crystal & space group & method & result & observed \\
\hline
Rh & Fm-3m & rSCAN & mean atomic volume 13.7 Å^3/atom & volume = 13.75 Å³/atom (diffraction) \\
Ti3AlGe & Pm-3m & DFT (r2SCAN) & average DOS within approximately ±0.2 eV of the Fermi level 0.878 states/eV per atom & - \\